DFT results

sX-LDA predicts that ZnCd₃Se₄ (I4̄2m, no. 121) has a volume of 26.4 Å³/atom.
r2SCAN+D3(BJ)-ATM+SOC predicts that In₃PtLa (I4mm, no. 107) has a volume of 24.5 Å³/atom.
PBEsol gives TaTi5C3 (R3) a volume of 13.0 Å³/atom.
HSE06 predicts that Pb₂SiS₄ (Ama2, no. 40) has a volume of 25.2 Å³/atom. In experiments on Pb2SiS4 (P21/c), the volume is 24.43 Å³/atom (diffraction).